Relaxed structures from a DFT study of Li on Si's site in ZrSiO4 (I41/amd)

They can include metastable forms and reference structures, such as a clean host or a free molecule. Learned potentials proposed many of the starting structures, and made any amorphous part.

A periodic cell (LiO64Si15Zr16, charge -2, net moment 1 μB), relaxed in HSE06:
96
Lattice="6.6226 -6.6226 5.988 6.6226 6.6226 5.988 -6.6226 -6.6226 5.988" pbc="T T T"
O -1.207 -1.679 2.666
O 1.224 -1.673 2.663
Si 0.009 -1.671 3.739
Zr 3.212 1.639 3.803
O 3.332 -2.898 4.187
O 3.317 -0.477 4.174
O 0.012 -2.9 4.805
O 0.008 -0.492 4.845
Zr 0.01 -4.974 5.259
Si 3.316 -1.678 5.254
O -4.521 -5.029 5.675
O -2.094 -4.975 5.682
O 2.116 -4.975 5.681
O 4.544 -5.032 5.679
O 4.561 1.641 5.702
O 2.117 1.644 5.774
O 2.101 -1.677 6.328
O 4.527 -1.659 6.321
Zr 6.632 -1.759 6.697
Zr 0.01 -1.651 6.743
Zr 6.632 4.876 6.705
Si -3.314 -4.986 6.762
Si 3.335 -4.987 6.763
Si 3.356 1.641 6.784
O 6.636 -3.682 6.931
O 6.626 -6.26 7.126
O 0.011 -6.183 7.146
O 0.01 -3.758 7.161
O 6.633 0.412 7.172
O 6.633 2.841 7.181
O -3.32 -6.214 7.814
O 3.337 -6.213 7.816
O -3.319 -3.756 7.811
O 3.339 -3.755 7.81
O 3.357 0.421 7.858
O 3.367 2.865 7.854
Zr 3.328 -8.278 8.249
Si 0.009 -4.975 8.248
Zr 3.332 -1.687 8.245
Si 6.632 1.611 8.246
Zr -3.308 -8.278 8.25
Li 6.618 -4.822 8.286
O -1.215 -8.236 8.621
O 1.234 -8.236 8.621
O -1.21 -1.677 8.658
O 1.229 -1.675 8.66
O 5.408 -1.684 8.669
O 7.857 -1.682 8.669
O -1.21 -4.986 9.31
O 1.227 -4.984 9.311
O 5.419 1.634 9.33
O 7.845 1.633 9.331
O 5.331 -4.97 9.501
O 7.929 -4.977 9.494
Si 0.009 -8.239 9.678
Si 0.009 -1.666 9.729
Si 6.632 -1.667 9.726
Zr 3.426 -4.983 9.793
Zr 3.315 1.633 9.751
Zr 9.949 1.633 9.753
O 3.31 -9.521 10.175
O 3.323 -7.1 10.163
O 3.298 -2.871 10.166
O 9.964 -2.872 10.166
O 9.942 -0.45 10.169
O 3.324 -0.45 10.169
O 0.01 -9.489 10.672
O 0.01 -7.067 10.788
O 0.009 -2.894 10.804
O 6.634 -2.847 10.833
O 0.009 -0.461 10.799
O 6.632 -0.439 10.797
Zr 6.63 -4.983 11.12
Si 3.326 -8.3 11.242
Zr 0.008 -5.013 11.21
Si 3.314 -1.665 11.237
Si 9.951 -1.666 11.237
Zr 0.011 -11.519 11.261
O 2.081 -4.981 11.69
O 4.523 -4.979 11.768
O 2.115 -8.283 12.31
O 4.541 -8.301 12.316
O 2.095 -1.663 12.31
O 4.524 -1.672 12.311
O 8.74 -1.671 12.31
O 11.169 -1.664 12.31
Zr 6.633 -1.673 12.706
Si 3.283 -4.982 12.774
O 6.631 -6.212 13.172
O 6.633 -3.728 13.175
O 3.282 -6.202 13.847
O 3.27 -3.757 13.843
Zr 3.311 -8.31 14.234
Si 6.631 -4.97 14.213
O 5.403 -4.968 15.285
O 7.859 -4.97 15.286

A periodic cell (LiO64Si15Zr16, charge -2, net moment 1 μB), relaxed in HSE06 with forces of up to 0.17 eV/Å left:
96
Lattice="6.6226 -6.6226 5.988 6.6226 6.6226 5.988 -6.6226 -6.6226 5.988" pbc="T T T"
O -1.21 -1.663 2.666
O 1.211 -1.663 2.666
Si 0.001 -1.668 3.748
Zr 3.202 1.653 3.786
O 3.304 -2.874 4.17
O 3.309 -0.458 4.165
O 0.001 -2.896 4.808
O 0.001 -0.486 4.847
Si 3.302 -1.66 5.245
Zr 0.001 -4.969 5.255
O -4.509 -4.96 5.635
O 4.51 -4.961 5.635
O -2.092 -4.963 5.678
O 2.093 -4.963 5.678
O 4.551 1.655 5.694
O 2.108 1.66 5.755
O 2.091 -1.66 6.327
O 4.517 -1.65 6.309
Si -3.323 -4.965 6.745
Si 3.325 -4.965 6.745
Zr 6.624 -1.746 6.691
Zr 6.624 4.855 6.738
Zr 0.001 -1.633 6.752
Si 3.344 1.655 6.773
O 6.624 -6.333 6.915
O 6.623 -3.679 6.93
O 0.001 -6.166 7.144
O 0.001 -3.735 7.166
O 6.624 0.406 7.165
O 6.623 2.826 7.185
O -3.339 -6.199 7.792
O 3.34 -6.198 7.792
O -3.323 -3.741 7.804
O 3.324 -3.741 7.803
O 3.343 0.433 7.845
O 3.352 2.876 7.846
Zr -3.317 -8.265 8.233
Zr 3.319 -8.264 8.233
Si 0.001 -4.957 8.245
Li 6.623 -4.89 8.231
Zr 3.324 -1.67 8.243
Si 6.624 1.596 8.247
O -1.224 -8.216 8.612
O 1.226 -8.216 8.612
O 5.399 -1.671 8.656
O 7.848 -1.671 8.656
O -1.218 -1.64 8.677
O 1.219 -1.64 8.677
O -1.218 -4.967 9.307
O 1.22 -4.966 9.307
O 5.409 1.631 9.326
O 7.837 1.631 9.326
O 5.332 -4.995 9.466
O 7.915 -4.994 9.465
Si 0.001 -8.207 9.666
Si 6.623 -1.659 9.714
Zr 3.306 1.652 9.745
Zr 9.941 1.652 9.744
Zr 3.422 -4.97 9.774
Si 0.001 -1.63 9.75
O 3.321 -9.496 10.157
O 3.315 -7.08 10.153
O 3.306 -2.861 10.151
O 9.941 -2.861 10.151
O 3.308 -0.438 10.169
O 9.939 -0.438 10.169
O 0.001 -9.452 10.669
O 0.001 -7.039 10.778
O 0.001 -2.862 10.813
O 6.623 -2.843 10.815
O 0 -0.401 10.82
O 6.624 -0.433 10.789
Zr 6.623 -4.973 11.098
Zr 0.001 -11.466 11.242
Si 3.322 -8.283 11.233
Zr 0.001 -4.994 11.205
Si 3.307 -1.66 11.231
Si 9.94 -1.66 11.231
O 2.073 -4.968 11.682
O 4.517 -4.962 11.744
O 2.107 -8.273 12.297
O 4.533 -8.283 12.315
O 2.095 -1.695 12.306
O 4.522 -1.656 12.3
O 8.725 -1.656 12.301
O 11.152 -1.695 12.307
Zr 6.623 -1.659 12.693
Si 3.28 -4.968 12.761
O 6.624 -6.193 13.162
O 6.624 -3.709 13.159
O 3.281 -6.19 13.833
O 3.272 -3.747 13.834
Zr 3.3 -8.293 14.231
Si 6.624 -4.948 14.199
O 5.396 -4.942 15.27
O 7.851 -4.942 15.27

A periodic cell (LiO64Si15Zr16, charge +3), relaxed in DD-RSH-CAM with forces of up to 0.25 eV/Å left:
96
Lattice="6.6226 -6.6226 5.988 6.6226 6.6226 5.988 -6.6226 -6.6226 5.988" pbc="T T T"
O -1.199 -1.663 2.666
O 1.19 -1.639 2.668
Si -0.005 -1.644 3.77
Zr 3.526 1.609 3.776
O 3.297 -2.869 4.162
O 3.287 -0.443 4.185
O -0.007 -0.366 4.793
O -0.001 -2.836 4.853
Zr 0.007 -4.965 5.244
Si 3.275 -1.667 5.249
O 2.101 1.645 5.578
O -4.532 -5.029 5.679
O -2.1 -4.955 5.712
O 2.118 -4.967 5.7
O 4.544 -5.016 5.689
O 4.534 1.63 5.687
O 2.073 -1.667 6.336
O 4.487 -1.654 6.315
Si -3.33 -5.01 6.749
Zr 6.562 -1.648 6.675
Si 3.283 1.643 6.731
Zr 6.612 4.79 6.741
Si 3.342 -4.978 6.762
Zr 0.004 -1.683 6.788
O 6.627 -3.704 6.919
O 0.006 -6.159 7.14
O 0.006 -3.743 7.177
O 6.635 0.418 7.184
O 6.625 2.801 7.181
O 6.798 -6.145 7.4
O 3.267 0.441 7.806
O 3.283 2.853 7.799
O -3.333 -6.178 7.875
O 3.371 -6.166 7.873
O -3.475 -3.814 7.87
O 3.353 -3.79 7.872
Li 7.937 -3.609 8.092
Zr -3.313 -8.308 8.23
Zr 3.302 -8.303 8.241
Si 0.009 -4.963 8.209
Zr 3.305 -1.653 8.256
Si 6.623 1.6 8.278
O 6.185 -5.817 8.41
O -1.219 -8.206 8.619
O 1.206 -8.206 8.624
O 7.825 -1.826 8.662
O 5.402 -1.687 8.653
O -1.202 -1.641 8.708
O 1.199 -1.638 8.706
O 6.691 -4.858 8.994
O -1.176 -4.96 9.312
O 1.179 -4.98 9.324
O 5.414 1.635 9.343
O 7.836 1.634 9.34
Si -0.009 -8.202 9.681
Zr 3.121 -4.975 9.73
Si 6.599 -1.717 9.734
Si 0.004 -1.621 9.802
Zr 3.31 1.641 9.752
Zr 9.933 1.648 9.767
O 9.92 -0.474 10.145
O 3.303 -9.49 10.156
O 3.32 -7.062 10.174
O 3.292 -2.894 10.17
O 9.949 -2.908 10.16
O 3.314 -0.462 10.156
O -0.021 -9.423 10.717
O -0.022 -7.021 10.789
O 6.611 -2.968 10.786
O -0.001 -2.893 10.831
O 6.635 -0.501 10.802
O -0.001 -0.451 10.939
Zr -0.003 -11.449 11.199
Si 3.309 -8.286 11.244
Si 3.301 -1.671 11.235
Si 9.935 -1.685 11.231
Zr 0.012 -4.994 11.289
Zr 6.612 -4.968 11.497
O 4.519 -4.974 11.565
O 2.093 -4.977 11.667
O 2.101 -8.279 12.322
O 4.523 -8.293 12.334
O 2.094 -1.674 12.324
O 4.519 -1.668 12.299
O 8.722 -1.676 12.301
O 11.144 -1.679 12.317
Si 3.335 -4.969 12.711
Zr 6.622 -1.617 12.717
O 6.615 -6.159 13.22
O 6.619 -3.755 13.206
O 3.346 -6.173 13.79
O 3.34 -3.767 13.786
Zr 3.355 -8.222 14.234
Si 6.619 -4.949 14.305
O 5.398 -4.943 15.336
O 7.838 -4.937 15.338

A periodic cell (LiO64Si15Zr16, charge +3), relaxed in DD-RSH-CAM with forces of up to 0.26 eV/Å left:
96
Lattice="6.6226 -6.6226 5.988 6.6226 6.6226 5.988 -6.6226 -6.6226 5.988" pbc="T T T"
O -1.203 -1.689 2.671
O 1.201 -1.675 2.688
Si -0.006 -1.662 3.77
Zr 3.509 1.606 3.776
O 3.314 -2.879 4.171
O 3.289 -0.449 4.181
O -0.016 -0.414 4.823
O -0.009 -2.858 4.857
Si 3.285 -1.67 5.248
Zr -0.001 -4.974 5.258
O 2.112 1.64 5.576
O -4.558 -5.013 5.677
O -2.122 -4.958 5.71
O 2.125 -4.969 5.696
O 4.556 -5.018 5.691
O 4.538 1.633 5.685
O 2.085 -1.682 6.334
O 4.499 -1.633 6.315
Si -3.352 -5.01 6.749
Zr 6.556 -1.509 6.693
Si 3.289 1.643 6.731
Si 3.346 -4.983 6.76
Zr -0.002 -1.681 6.762
Zr 6.617 4.852 6.763
O 6.629 -3.631 6.88
O -0.001 -6.172 7.153
O 0 -3.754 7.172
O 6.633 0.48 7.192
O 6.622 2.849 7.177
O 6.782 -6.147 7.346
O 3.277 0.441 7.807
O 3.28 2.85 7.801
O -3.328 -6.179 7.873
O 3.354 -6.169 7.872
O -3.498 -3.815 7.873
O 3.38 -3.792 7.868
Li 7.916 -3.62 8.149
Zr -3.309 -8.31 8.236
Zr 3.301 -8.304 8.242
Si 0.002 -4.97 8.212
Zr 3.297 -1.651 8.254
Si 6.619 1.668 8.286
O 6.218 -5.852 8.462
O -1.211 -8.249 8.649
O 1.208 -8.23 8.641
O 5.414 -1.669 8.644
O 7.821 -1.798 8.664
O -1.206 -1.652 8.691
O 1.202 -1.65 8.688
O 6.8 -4.895 9.118
O -1.182 -4.954 9.316
O 1.177 -4.969 9.325
O 5.409 1.658 9.345
O 7.832 1.659 9.343
Si 0.003 -8.245 9.712
Zr 3.128 -4.979 9.728
Si 6.601 -1.701 9.744
Zr 3.311 1.648 9.748
Si 0.003 -1.641 9.774
Zr 9.919 1.652 9.755
O 9.924 -0.468 10.144
O 3.29 -9.493 10.16
O 3.312 -7.064 10.173
O 3.296 -2.888 10.165
O 9.947 -2.902 10.159
O 3.312 -0.459 10.157
O 0.022 -9.463 10.768
O -0.021 -7.026 10.797
O -0.001 -2.879 10.83
O 6.609 -2.939 10.801
O 6.629 -0.484 10.807
O 0 -0.452 10.891
Zr -0.019 -11.569 11.142
Si 3.291 -8.286 11.244
Si 3.304 -1.668 11.238
Si 9.935 -1.679 11.232
Zr 0.009 -4.944 11.275
Zr 6.621 -4.982 11.423
O 4.515 -4.978 11.553
O 2.089 -4.969 11.662
O 2.082 -8.267 12.326
O 4.503 -8.306 12.334
O 2.095 -1.665 12.324
O 4.518 -1.664 12.308
O 8.724 -1.671 12.304
O 11.146 -1.663 12.315
Si 3.334 -4.968 12.703
Zr 6.622 -1.636 12.728
O 6.612 -6.172 13.188
O 6.621 -3.768 13.181
O 3.336 -6.172 13.786
O 3.344 -3.771 13.784
Zr 3.35 -8.224 14.233
Si 6.618 -4.965 14.265
O 5.405 -4.97 15.319
O 7.825 -4.973 15.319

A periodic cell (LiO64Si15Zr16, charge +2, net moment 1 μB), relaxed in DD-RSH-CAM with forces of up to 0.18 eV/Å left:
96
Lattice="6.6226 -6.6226 5.988 6.6226 6.6226 5.988 -6.6226 -6.6226 5.988" pbc="T T T"
O -1.216 -1.653 2.672
O 1.186 -1.685 2.699
Si -0.025 -1.666 3.779
Zr 3.437 1.603 3.763
O 3.292 -2.875 4.159
O 3.257 -0.452 4.175
O -0.027 -2.873 4.85
O -0.049 -0.436 4.859
Zr -0.002 -4.973 5.235
Si 3.255 -1.672 5.242
O 2.102 1.647 5.617
O -4.529 -5.001 5.665
O -2.109 -4.956 5.699
O 2.108 -4.972 5.694
O 4.527 -5.009 5.683
O 4.514 1.631 5.673
O 2.056 -1.679 6.331
O 4.463 -1.649 6.306
Zr 6.547 -1.689 6.645
Si -3.334 -5.001 6.743
Si 3.292 1.646 6.742
Si 3.331 -4.975 6.758
Zr -0.02 -1.675 6.782
Zr 6.599 4.843 6.756
O 6.598 -3.657 6.923
O -0.017 -6.157 7.136
O -0.021 -3.742 7.18
O 6.622 0.434 7.17
O 6.604 2.828 7.181
O 6.903 -6.155 7.414
O 3.269 0.444 7.815
O 3.292 2.856 7.806
O -3.328 -6.182 7.851
O 3.359 -6.161 7.87
O -3.477 -3.804 7.856
O 3.33 -3.788 7.868
Li 7.886 -3.634 8.109
Zr -3.332 -8.313 8.222
Zr 3.292 -8.3 8.235
Si -0.037 -4.963 8.212
Zr 3.293 -1.649 8.25
Si 6.616 1.613 8.264
O -1.236 -8.194 8.595
O 1.193 -8.187 8.604
O 6.536 -5.85 8.58
O 7.814 -1.823 8.669
O 5.376 -1.675 8.659
O -1.221 -1.631 8.707
O 1.182 -1.629 8.705
O 7.371 -5.053 9.241
O -1.231 -4.96 9.302
O 1.146 -4.974 9.319
O 5.409 1.634 9.335
O 7.831 1.635 9.326
Si -0.026 -8.186 9.656
Zr 3.097 -4.973 9.725
Si 6.58 -1.719 9.727
Si -0.014 -1.607 9.803
Zr 3.302 1.646 9.751
Zr 9.93 1.648 9.752
O 9.91 -0.472 10.141
O 3.292 -9.481 10.15
O 3.3 -7.058 10.166
O 3.267 -2.89 10.162
O 9.929 -2.907 10.157
O 3.288 -0.461 10.158
O -0.037 -9.419 10.664
O -0.039 -7.012 10.768
O 6.564 -2.957 10.787
O -0.02 -2.874 10.834
O 6.625 -0.5 10.797
O -0.014 -0.441 10.942
Zr -0.011 -11.41 11.249
Si 3.292 -8.279 11.239
Si 3.281 -1.671 11.231
Si 9.919 -1.685 11.225
Zr -0.02 -4.978 11.288
Zr 6.637 -4.985 11.442
O 4.514 -4.98 11.541
O 2.083 -4.97 11.655
O 2.087 -8.269 12.312
O 4.5 -8.302 12.333
O 2.082 -1.675 12.327
O 4.5 -1.668 12.288
O 8.708 -1.677 12.293
O 11.124 -1.668 12.316
Si 3.334 -4.97 12.692
Zr 6.6 -1.629 12.695
O 6.613 -6.155 13.214
O 6.617 -3.755 13.191
O 3.341 -6.173 13.776
O 3.342 -3.771 13.771
Zr 3.327 -8.229 14.227
Si 6.614 -4.943 14.297
O 5.391 -4.942 15.331
O 7.832 -4.93 15.334

A periodic cell (LiO64Si15Zr16, net moment 1 μB), relaxed in DD-RSH-CAM with forces of up to 0.19 eV/Å left:
96
Lattice="6.6226 -6.6226 5.988 6.6226 6.6226 5.988 -6.6226 -6.6226 5.988" pbc="T T T"
O -1.238 -1.729 2.679
O 1.176 -1.626 2.664
Si -0.028 -1.628 3.749
Zr 3.238 1.622 3.845
O 3.278 -2.876 4.144
O 3.282 -0.468 4.193
O 0.009 -2.846 4.828
O -0.057 -0.432 4.845
Zr 0.002 -4.948 5.244
Si 3.269 -1.685 5.244
O 4.483 -4.966 5.644
O -4.537 -5.034 5.681
O 2.082 -4.953 5.69
O -2.122 -4.942 5.707
O 4.551 1.642 5.719
O 2.165 1.628 5.848
O 2.077 -1.675 6.338
O 4.474 -1.675 6.31
Zr 6.575 -1.704 6.648
Si 3.307 -4.969 6.744
Zr 6.597 4.887 6.738
Si -3.346 -4.99 6.769
Zr -0.018 -1.645 6.753
Si 3.401 1.642 6.847
O 6.643 -3.637 6.915
O -0.035 -6.153 7.141
O 6.427 -6.212 7.139
O -0.032 -3.737 7.17
O 6.628 0.432 7.178
O 6.619 2.838 7.176
O -3.334 -6.19 7.842
O 3.29 -6.169 7.838
O -3.486 -3.764 7.826
O 3.33 -3.79 7.862
O 3.387 0.428 7.895
O 3.38 2.862 7.888
Zr -3.339 -8.275 8.223
Zr 3.302 -8.294 8.242
Si -0.076 -4.954 8.225
O 5.95 -5.795 8.26
Li 7.765 -3.787 8.263
Zr 3.307 -1.659 8.262
Si 6.633 1.626 8.255
O -1.235 -8.209 8.599
O 1.196 -8.2 8.609
O 7.817 -1.802 8.678
O 1.196 -1.653 8.681
O 5.381 -1.666 8.662
O -1.218 -1.639 8.678
O 1.146 -4.965 9.308
O -1.252 -4.948 9.314
O 7.857 1.649 9.309
O 5.439 1.649 9.354
O 7.886 -4.926 9.615
Si -0.025 -8.204 9.66
Zr 3.112 -4.98 9.721
Si 6.585 -1.68 9.73
Zr 9.953 1.657 9.711
Si -0.009 -1.631 9.765
Zr 3.311 1.644 9.793
O 3.31 -7.064 10.146
O 9.906 -0.447 10.139
O 3.264 -9.484 10.181
O 3.272 -2.889 10.157
O 9.957 -2.867 10.166
O 3.292 -0.465 10.175
O -0.036 -9.435 10.666
O -0.028 -7.026 10.766
O -0.015 -2.876 10.815
O 6.529 -2.89 10.808
O 6.634 -0.459 10.794
O -0.005 -0.453 10.868
Si 3.294 -8.268 11.239
Si 3.283 -1.677 11.234
Si 9.92 -1.656 11.226
Zr -0.023 -11.466 11.288
Zr -0.03 -4.979 11.26
Zr 6.805 -4.967 11.3
O 4.536 -4.973 11.487
O 2.105 -4.975 11.64
O 4.503 -8.3 12.319
O 2.093 -8.221 12.308
O 2.081 -1.683 12.317
O 4.496 -1.656 12.294
O 8.707 -1.675 12.292
O 11.116 -1.656 12.316
Si 3.38 -4.968 12.658
Zr 6.595 -1.643 12.699
O 6.642 -6.17 13.19
O 6.647 -3.742 13.175
O 3.365 -3.763 13.744
O 3.373 -6.17 13.753
Zr 3.317 -8.255 14.224
Si 6.643 -4.949 14.258
O 5.414 -4.951 15.302
O 7.856 -4.947 15.317

A periodic cell (LiO64Si15Zr16, charge -1, net moment 2 μB), relaxed in DD-RSH-CAM with forces of up to 0.16 eV/Å left:
96
Lattice="6.6226 -6.6226 5.988 6.6226 6.6226 5.988 -6.6226 -6.6226 5.988" pbc="T T T"
O 1.209 -1.668 2.659
O -1.21 -1.637 2.651
Si -0.002 -1.643 3.727
Zr 3.226 1.653 3.8
O 3.317 -2.877 4.168
O 3.31 -0.468 4.169
O -0.004 -2.857 4.805
O -0.04 -0.444 4.81
Zr 0.004 -4.963 5.241
Si 3.299 -1.668 5.242
O -4.527 -5.011 5.667
O -2.113 -4.967 5.675
O 2.109 -4.963 5.676
O 4.517 -5.012 5.667
O 4.541 1.651 5.696
O 2.131 1.65 5.811
O 2.089 -1.656 6.314
O 4.499 -1.656 6.314
Zr 6.622 -1.744 6.677
Zr -0.01 -1.646 6.736
Zr 6.615 4.881 6.687
Si -3.327 -4.975 6.754
Si 3.322 -4.973 6.754
Si 3.37 1.652 6.805
O 6.618 -3.665 6.903
O -0.008 -6.162 7.134
O 6.663 -6.248 7.095
O -0.01 -3.752 7.149
O 6.617 0.44 7.162
O 6.615 2.846 7.174
O -3.343 -6.191 7.812
O 3.319 -6.181 7.829
O -3.338 -3.754 7.805
O 3.308 -3.763 7.825
O 3.371 0.44 7.867
O 3.382 2.869 7.861
Zr -3.323 -8.269 8.233
Zr 3.312 -8.277 8.234
Si -0.028 -4.962 8.226
Li 6.827 -4.793 8.229
Zr 3.319 -1.667 8.235
Si 6.629 1.627 8.243
O -1.216 -8.22 8.602
O 1.216 -8.212 8.607
O -1.213 -1.666 8.643
O 1.211 -1.678 8.646
O 5.398 -1.684 8.656
O 7.834 -1.686 8.66
O -1.216 -4.973 9.306
O 1.192 -4.973 9.293
O 5.43 1.647 9.335
O 7.838 1.65 9.32
O 5.345 -4.953 9.367
O 7.929 -4.955 9.571
Si -0.002 -8.22 9.663
Si -0.002 -1.662 9.717
Si 6.615 -1.669 9.713
Zr 9.947 1.646 9.73
Zr 3.227 -4.97 9.784
Zr 3.316 1.646 9.761
O 9.925 -0.446 10.149
O 3.305 -9.485 10.161
O 3.32 -7.068 10.154
O 3.3 -2.877 10.16
O 9.957 -2.856 10.159
O 3.305 -0.46 10.159
O -0.005 -9.46 10.657
O -0.004 -7.047 10.769
O -0.004 -2.887 10.79
O 6.575 -2.865 10.803
O 0.001 -0.468 10.787
O 6.627 -0.456 10.793
Zr -0.012 -11.495 11.241
Si 3.315 -8.277 11.231
Zr -0.03 -5.001 11.227
Zr 6.718 -4.967 11.217
Si 3.303 -1.665 11.229
Si 9.936 -1.651 11.223
O 2.08 -4.97 11.667
O 4.501 -4.971 11.668
O 2.11 -8.259 12.293
O 4.522 -8.281 12.303
O 2.088 -1.669 12.296
O 4.508 -1.657 12.297
O 8.73 -1.667 12.294
O 11.143 -1.646 12.301
Si 3.307 -4.97 12.739
Zr 6.614 -1.654 12.697
O 6.637 -6.182 13.164
O 6.636 -3.737 13.159
O 3.3 -6.18 13.812
O 3.294 -3.755 13.808
Zr 3.293 -8.296 14.219
Si 6.635 -4.956 14.221
O 5.412 -4.956 15.281
O 7.854 -4.953 15.285

A periodic cell (LiO64Si15Zr16, charge -2, net moment 1 μB), relaxed in DD-RSH-CAM with forces of up to 0.16 eV/Å left:
96
Lattice="6.6226 -6.6226 5.988 6.6226 6.6226 5.988 -6.6226 -6.6226 5.988" pbc="T T T"
O -1.201 -1.682 2.669
O 1.217 -1.68 2.667
Si 0.009 -1.673 3.74
Zr 3.21 1.643 3.809
O 3.329 -2.89 4.188
O 3.314 -0.483 4.174
O 0.01 -2.893 4.808
O 0.009 -0.498 4.843
Zr 0.01 -4.975 5.255
Si 3.314 -1.678 5.253
O -4.513 -5.024 5.672
O -2.104 -4.977 5.684
O 2.124 -4.978 5.684
O 4.534 -5.025 5.673
O 4.558 1.639 5.705
O 2.133 1.638 5.779
O 2.109 -1.675 6.329
O 4.518 -1.658 6.319
Zr 6.634 -1.758 6.693
Zr 0.009 -1.648 6.743
Zr 6.633 4.873 6.7
Si -3.318 -4.986 6.763
Si 3.338 -4.986 6.763
Si 3.363 1.639 6.789
O 6.633 -3.682 6.915
O 6.628 -6.264 7.105
O 0.01 -6.173 7.146
O 0.01 -3.766 7.161
O 6.632 0.421 7.174
O 6.632 2.84 7.187
O -3.328 -6.207 7.814
O 3.346 -6.206 7.816
O -3.321 -3.763 7.81
O 3.34 -3.763 7.81
O 3.361 0.426 7.861
O 3.37 2.857 7.856
Zr -3.312 -8.282 8.248
Zr 3.329 -8.282 8.25
Si 0.009 -4.975 8.249
Zr 3.336 -1.689 8.249
Si 6.632 1.613 8.246
Li 6.623 -4.824 8.284
O -1.208 -8.232 8.618
O 1.226 -8.232 8.618
O -1.203 -1.68 8.658
O 1.222 -1.68 8.657
O 5.415 -1.687 8.669
O 7.849 -1.685 8.67
O -1.2 -4.986 9.312
O 1.218 -4.985 9.311
O 5.426 1.634 9.331
O 7.837 1.634 9.332
O 5.334 -4.969 9.514
O 7.927 -4.972 9.512
Si 0.009 -8.239 9.673
Si 0.01 -1.667 9.728
Si 6.632 -1.669 9.726
Zr 3.315 1.636 9.75
Zr 9.948 1.636 9.749
Zr 3.427 -4.98 9.801
O 3.313 -9.513 10.176
O 3.327 -7.105 10.163
O 3.3 -2.864 10.166
O 9.963 -2.864 10.166
O 3.322 -0.457 10.171
O 9.944 -0.457 10.171
O 0.009 -9.479 10.667
O 0.009 -7.07 10.779
O 0.009 -2.888 10.801
O 6.633 -2.838 10.837
O 0.009 -0.472 10.794
O 6.631 -0.447 10.795
Zr 6.632 -4.979 11.121
Si 3.328 -8.3 11.241
Zr 0.009 -5.009 11.214
Si 3.314 -1.666 11.237
Si 9.95 -1.666 11.238
Zr 0.011 -11.513 11.252
O 2.084 -4.984 11.692
O 4.508 -4.984 11.769
O 2.124 -8.281 12.307
O 4.533 -8.298 12.317
O 2.103 -1.669 12.307
O 4.516 -1.669 12.311
O 8.748 -1.668 12.311
O 11.161 -1.669 12.309
Zr 6.632 -1.676 12.704
Si 3.278 -4.983 12.777
O 6.632 -6.201 13.175
O 6.633 -3.739 13.174
O 3.28 -6.196 13.849
O 3.269 -3.766 13.844
Zr 3.304 -8.312 14.235
Si 6.632 -4.968 14.217
O 5.41 -4.967 15.286
O 7.853 -4.968 15.287

A periodic cell (LiO64Si15Zr16, charge -2, net moment 1 μB), relaxed in DD-RSH-CAM with forces of up to 0.21 eV/Å left:
96
Lattice="6.6226 -6.6226 5.988 6.6226 6.6226 5.988 -6.6226 -6.6226 5.988" pbc="T T T"
O -1.204 -1.667 2.665
O 1.205 -1.667 2.665
Si 0.001 -1.669 3.744
Zr 3.203 1.652 3.794
O 3.305 -2.868 4.172
O 3.306 -0.464 4.166
O 0.001 -2.888 4.805
O 0.001 -0.492 4.842
Si 3.302 -1.661 5.244
Zr 0.001 -4.966 5.253
O -4.503 -4.963 5.634
O 4.505 -4.963 5.634
O -2.102 -4.965 5.679
O 2.104 -4.965 5.68
O 4.549 1.653 5.698
O 2.124 1.656 5.762
O 2.098 -1.66 6.325
O 4.51 -1.648 6.306
Si -3.327 -4.966 6.745
Si 3.329 -4.966 6.746
Zr 6.623 -1.738 6.681
Zr 0.001 -1.631 6.747
Zr 6.623 4.857 6.726
Si 3.351 1.652 6.778
O 6.624 -6.331 6.925
O 6.624 -3.674 6.907
O 0.001 -6.156 7.141
O 0.001 -3.743 7.164
O 6.624 0.418 7.168
O 6.624 2.829 7.187
O -3.342 -6.192 7.792
O 3.343 -6.192 7.793
O -3.327 -3.749 7.803
O 3.328 -3.749 7.803
O 3.348 0.438 7.85
O 3.356 2.867 7.848
Zr -3.321 -8.267 8.236
Zr 3.322 -8.267 8.235
Si 0.001 -4.957 8.243
Li 6.623 -4.848 8.245
Zr 3.327 -1.673 8.24
Si 6.623 1.604 8.245
O -1.218 -8.214 8.608
O 1.22 -8.214 8.609
O 5.408 -1.673 8.656
O 7.839 -1.673 8.656
O -1.21 -1.644 8.671
O 1.212 -1.644 8.671
O -1.208 -4.968 9.306
O 1.209 -4.968 9.307
O 5.418 1.633 9.326
O 7.83 1.633 9.325
O 5.334 -4.984 9.488
O 7.912 -4.985 9.488
Si 0.001 -8.21 9.659
Si 6.624 -1.66 9.714
Si 0.001 -1.634 9.744
Zr 3.307 1.654 9.742
Zr 9.94 1.654 9.744
Zr 3.421 -4.971 9.782
O 3.32 -9.491 10.16
O 3.318 -7.087 10.155
O 3.307 -2.854 10.15
O 9.941 -2.854 10.151
O 3.308 -0.446 10.169
O 9.939 -0.446 10.169
O 0.001 -9.446 10.659
O 0.001 -7.045 10.768
O 0.001 -2.861 10.808
O 6.623 -2.833 10.818
O 0 -0.427 10.817
O 6.623 -0.441 10.787
Zr 6.624 -4.972 11.106
Zr 0.001 -11.463 11.234
Si 3.323 -8.284 11.233
Zr 0 -4.996 11.205
Si 3.308 -1.661 11.23
Si 9.939 -1.661 11.23
O 2.075 -4.97 11.686
O 4.5 -4.967 11.75
O 2.114 -8.271 12.294
O 4.526 -8.283 12.314
O 2.105 -1.698 12.304
O 4.514 -1.655 12.299
O 8.733 -1.655 12.299
O 11.142 -1.698 12.304
Zr 6.624 -1.663 12.696
Si 3.273 -4.97 12.766
O 6.623 -6.184 13.166
O 6.624 -3.72 13.159
O 3.276 -6.184 13.838
O 3.268 -3.756 13.836
Zr 3.297 -8.295 14.229
Si 6.624 -4.947 14.203
O 5.405 -4.945 15.274
O 7.842 -4.945 15.274
